crystal; space group; theory; evGW0 direct band gap [eV]; experiment
Nowotny–Juza lithium zinc nitride; -; evGW0 from PBE; 1.95; band gap 1.91 eV (at an unstated temperature)
sodium peroxide; P-62m; evGW0 from r2SCAN; 7.05; -